{"formula": "Ga4Al4P5As3", "sg": "Pmm2, #25", "case": "under 4 GPa", "xc": "r2SCAN", "median ħω of optical transitions [eV]": 5.007}
{"formula": "In2Al4As5P", "sg": "P3m1, #156", "xc": "SOGGA", "polycrystalline transverse sound velocity [km/s]": 2.773, "Debye temperature derived from elastic moduli [K]": 319.8}
{"formula": "GePb8C3", "sg": "P3m1, #156", "xc": "HSE06", "remark": "doubtful: it includes the strain energy of another functional's geometry", "formation energy [eV/atom]": 0.87}
{"formula": "Fe7Cr6", "sg": "R-3m, #166", "case": "(0001)-plane biaxial strain: +2%", "xc": "LDA", "total magnetic moment per atom [Bohr magnetons per atom]": 0.17}
{"formula": "Cr4Co2CAs", "sg": "P-3m1, #164", "xc": "r2SCAN", "B0 [GPa]": 228}
{"formula": "BaSrF2", "sg": "R-3m, #166", "xc": "PBEsol", "atomic volume [Å3/atom]": 27.4}
{"formula": "Cd7ZnS7Se", "sg": "R3m, #160", "xc": "PBEsol", "atomic volume [Å3/atom]": 24.5}
{"formula": "Ag5Si3", "sg": "C2/m, #12", "xc": "PET-OMAD-S (machine-learned potential)", "formation energy [eV/atom]": 0.18}
{"formula": "nickel disilicide", "sg": "C2/m, #12", "xc": "r2SCAN", "volumetric mass density [g cm⁻³]": 4.901, "⟨dNN⟩ [Å]": 2.306, "unit cell dimension a [Å]": 7.757, "lattice constant b [Å]": 3.552, "unit cell dimension c [Å]": 6.687, "lattice angle β of the conventional cell [deg]": 122.3, "expt.": "NiSi2 (Fm-3m): density 4.828 g/cm³ (X-ray)"}
{"formula": "Mo5Co", "sg": "Cmmm, #65", "xc": "r2SCAN", "remark": "doubtful: it includes the strain energy of another functional's geometry", "formation energy [eV/atom]": 0.12}
{"formula": "UPd2Ge2", "sg": "I4/mmm, #139", "xc": "PBEsol", "remark": "not the ground state; doubtful", "density of electronic states g(E) within roughly 0.2 eV on either side of the Fermi level [states/eV per atom]": 1.775, "highest spin moment of any atom [μ_B]": 2.011, "expt.": "ordered moment 1.97 μB (powder, for U, 4.2 K, neutron diffraction)"}
{"formula": "gallium monosulfide", "sg": "P6_3/mmc, #194", "case": "from an initial WZ structure", "xc": "r2SCAN", "atomic volume [Å3/atom]": 21.3}
{"formula": "ZrTiSe2H2Br2", "sg": "R3m, #160", "case": "biaxially strained by -2.25% in the (0001) plane, cell otherwise fixed", "xc": "rev-vdW-DF2", "computed band gap [eV]": 1.16}
{"formula": "Na2ThSb2", "sg": "P-3m1, #164", "xc": "HSE06", "single-crystal elastic constant C33 [GPa]": 52.03, "single-crystal elastic constant C44 [GPa]": 22.65, "Hill-averaged Poisson ratio": 0.255, "polycrystalline longitudinal sound velocity [km/s]": 3.487, "polycrystalline transverse sound velocity [km/s]": 1.998, "Debye temperature derived from elastic moduli [K]": 209.2}
{"formula": "NaFeAlH6", "sg": "P312, #149", "case": "(0001)-plane biaxial strain: -0.75%", "xc": "PET-MAD-S 1.6 (machine-learned potential)", "atomic volume [Å3/atom]": 8.8}
{"formula": "Pb3Nb2O8", "sg": "R-3m", "case": "on the lattice of Ba3Nb2O8", "xc": "r2SCAN", "remark": "doubtful", "direction-averaged hole mass mh (harmonic mean) [mₑ]": 2.729}
{"formula": "Ba3Sc2HfO9", "sg": "P-3m1, #164", "xc": "SevenNet-0 (machine-learned potential)", "B0 [GPa]": 122}
{"formula": "BaCd2Al", "sg": "Cmcm", "xc": "BEEF-vdW", "density of electronic states g(E) within roughly 0.2 eV on either side of the Fermi level [states/eV per atom]": 0.638}
{"formula": "InGa2", "sg": "I4/mmm", "xc": "HSE06", "remark": "doubtful: it relaxed to a cell whose proportions differ from the given one's by over 8%", "density of electronic states g(E) within roughly 0.2 eV on either side of the Fermi level [states/eV per atom]": 0.388, "⟨vF⟩ [10⁵ m/s]": 14.12, "single-crystal elastic constant C11 [GPa]": 33.62, "single-crystal elastic constant C12 [GPa]": 58.66, "single-crystal elastic constant C13 [GPa]": 49.64, "single-crystal elastic constant C33 [GPa]": 51.63}
{"formula": "RhCo6Pt", "sg": "P-6m2", "xc": "r2SCAN", "atomic volume [Å3/atom]": 11.8}
{"formula": "CsKZn2Sb2", "sg": "P-3m1, #164", "xc": "PBEsol+D3", "direction-averaged hole mass mh (harmonic mean) [mₑ]": 0.097}
{"formula": "Ge2SSe", "sg": "Pmn2_1, #31", "case": "(010)-plane biaxial strain: +0.8%", "xc": "r²SCAN+rVV10", "unit cell dimension a [Å]": 3.735, "lattice constant b [Å]": 10.70, "unit cell dimension c [Å]": 4.521, "volumetric mass density [g cm⁻³]": 4.713, "⟨dNN⟩ [Å]": 2.483, "shortest center-to-vertex distance in the S coordination polyhedron [Å]": 2.423}
{"formula": "BaAl2Si2O8", "sg": "P-3", "xc": "SCAN", "computed Eg^dir [eV]": 5.649}
{"formula": "SrGeH6", "sg": "Fm-3m", "xc": "rev-vdW-DF2", "minimum optical phonon frequency ω_min at the Γ point (imaginary modes negative) [cm⁻¹]": -251.4}
{"formula": "Li2MnSnS4", "sg": "Pc", "xc": "MACE-MPA-0 (machine-learned potential)", "formation energy [eV/atom]": -0.86}
{"formula": "Pb2SeTe", "sg": "Pmn2_1, #31", "xc": "GW (G0W0 from PBEsol)", "computed Eg^dir [eV]": 0.857, "expt.": "PbSe0.5Te0.5 (alloy, Fm-3m): band gap 0.3 eV (300 K, optical gap)"}
{"formula": "TaTe2", "sg": "R3m", "case": "at 6 GPa", "xc": "vdW-DF-C09", "single-crystal elastic constant C13 [GPa]": 40.87, "single-crystal elastic constant C33 [GPa]": 158.3, "single-crystal elastic constant C44 [GPa]": 35.25, "Hill-averaged Poisson ratio": 0.273}
{"formula": "Ba2NiO3F", "sg": "P4/nmm, #129", "xc": "r2SCAN", "volumetric mass density [g cm⁻³]": 6.216, "⟨dNN⟩ [Å]": 2.280, "unit cell dimension a [Å]": 3.884, "unit cell dimension c [Å]": 14.18, "average nearest-neighbor distance at the 9-coordinate Ba site [Å]": 2.768}
{"formula": "ZrHf2Zn3", "sg": "P4/mmm, #123", "case": "in the unit cell of ZrTi2Zn3", "xc": "LDA", "density of electronic states g(E) within roughly 0.2 eV on either side of the Fermi level [states/eV per atom]": 0.219}
{"formula": "TiAlBr6", "sg": "R-3, #148", "xc": "PET-OMat-S (machine-learned potential)", "B0 [GPa]": 27}
{"formula": "Cd2HgS3", "sg": "P3m1, #156", "xc": "Stillinger-Weber (force field)", "atomic volume [Å3/atom]": 24.9}
{"formula": "HfAl4C5", "sg": "R-3m, #166", "xc": "r2SCAN", "atomic volume [Å3/atom]": 10.2}